Simulation summary

With DFT-HSE06, we obtain for zinc selenogallate (ZnGa2Se4) in P-42m, no. 111 an atomic volume of 24.3 Å^3/atom.

Calculations on HfTa2Mo3C6 in P4/mmm with r2SCAN+D3(BJ)-ATM yield an atomic volume of 10.9 Å^3/atom.

With vdW-DF3-opt1, we obtain for Cu3AgIn in Cm (at 5 GPa) an atomic volume of 13.8 Å^3/atom.

Calculations on Zn2Ru3Si in P2/m, no. 10 with mBEEF yield an atomic volume of 12.9 Å^3/atom.

Calculations on In4SbAs3 in Pm-3m, no. 221 with PET-OMAD-S (machine-learned potential) yield an atomic volume of 23.9 Å^3/atom.

Calculations on Al2Cu2ZrY in P-6m2, no. 187 with DFT-PBEsol yield an atomic volume of 18.0 Å^3/atom.

With DFT-HSE06, we obtain for BaSi2 in P4332 an atomic volume of 25.2 Å^3/atom. Experimentally, BaSi2 (P-3m1) has a volume of 25.20 Å³/atom (diffraction).

Calculations on Ru2Nb in I4/mmm, no. 139 with PET-OMat-S (machine-learned potential) yield an atomic volume of 15.4 Å^3/atom.

With DFT-r2SCAN, we obtain for Nb2Ba2O7 in C2/m, no. 12 (under 12 GPa) an atomic volume of 14.3 Å^3/atom.

With r2SCAN+D3(BJ)-ATM, we obtain for epsilon1-tricopper germanide an atomic volume of 12.2 Å^3/atom.

Calculations on Cu2SOH2 in Pmn2_1, no. 31 with DFT-PBEsol yield an atomic volume of 13.0 Å^3/atom.

With DFT-r2SCAN, we obtain for B3N2P in I-4m2, no. 119 (ε_[110] = -2.4%, uniaxial) an atomic volume of 7.6 Å^3/atom.

With r2SCAN+rVV10, we obtain for ZnBa2O3 in Immm, no. 71 an atomic volume of 17.3 Å^3/atom. When ZnBa2O3 (C2/c) is measured, the volume is 17.36 Å³/atom (diffraction).

Calculations on Ta2MgSe6 in Imm2, no. 44 with DFT-PBEsol yield an atomic volume of 24.3 Å^3/atom.

Calculations on Ni2AuAg3 in P4/mmm with MACE-MPA-0 (machine-learned potential) yield an atomic volume of 15.6 Å^3/atom.

Calculations on In2SrI4 in C2/m, no. 12 (under 2 GPa) with r2SCAN+SOC yield an atomic volume of 38.8 Å^3/atom.

Calculations on Zr2N2Se in P6_3/mmc, no. 194 (biaxial ε∥ = -0.5%, (0001) plane) with AM05 yield an atomic volume of 14.9 Å^3/atom.

With PET-OMAD-S (machine-learned potential), we obtain for InScN2 in I4_1/amd, no. 141 an atomic volume of 11.9 Å^3/atom.

Calculations on BiAs2PS6 in Pm, no. 6 with r2SCAN+D3(BJ) yield an atomic volume of 22.5 Å^3/atom.

Calculations on PbSiO4 in P-42_1m, no. 113 with PET-MAD-S 1.6 (machine-learned potential) yield an atomic volume of 10.7 Å^3/atom.

With optB88-vdW, we obtain for PtSr2H4 in I4/mmm, no. 139 (biaxial ε∥ = +2%, (001) plane) an atomic volume of 15.2 Å^3/atom.

With DFT (LDA), we obtain for titanium orthosilicate (TiSiO4) in I-4, no. 82 (biaxial ε∥ = +3%, (001) plane) an atomic volume of 20.5 Å^3/atom.

Calculations on vacancy-ordered double perovskite cesium hexabromozirconate with r2SCAN+D3(BJ) yield an atomic volume of 35.4 Å^3/atom.

Calculations on Zn2CdTe3 in Cc, no. 9 (biaxial ε∥ = +0.75%, (001) plane) with DFT-r2SCAN yield an atomic volume of 30.9 Å^3/atom.